DFT results

Crystal & Symmetry & System & Method & Remark & Volume per atom [Å³/atom] & lab value \\
\hline
In2GeSiO7 & Cm & - & MACE-MPA-0 (machine-learned potential) & - & 13 & - \\
ordered SnS1.5Se0.5 & P3m1 & under 2 GPa pressure & optB88-vdW & - & 23 & - \\
damiaoite (PtIn2) & - & -2% (001) biaxial strain & DFT (PBE) & - & 22 & unstrained PtIn2 (Fm-3m): volume = 21.48 Å³/atom (diffraction) \\
Ge7C & Amm2 & - & MACE-MPA-0 (machine-learned potential) & - & 20 & - \\
Pb2Si4C3Ge3 & P3m1 & - & PET-OMAD-S (machine-learned potential) & - & 18 & - \\
TiTaWVC2 & Pm & +1.5% strain applied along the [100] axis & DFT (PBE) & - & 13 & - \\
HfZrV2Si4 & Pmm2 & at 10 GPa & SevenNet-l3i5 (machine-learned potential) & doubtful: it relaxed to a cell whose proportions differ from the given one's by over 8% & 15 & - \\
ordered Sb0.5P1.5AsGa2 & R3m & - & AM05 & - & 24 & - \\
Rb12IClBr10 & C2/m & under 1.5 GPa pressure & DFT (PBEsol) & - & 32 & - \\
MoSSe & P-6m2 & - & PBE+D3(BJ) & - & 18 & - \\
GeS & R3m & -1.5% (0001) biaxial strain & RPBE & doubtful: it relaxed to a cell whose proportions differ from the given one's by over 8% & 23 & unstrained GeS (Pnma): volume = 20.48 Å³/atom (diffraction) \\
Cd3Al2O6 & R3m & - & DFT (PBE) & - & 13 & - \\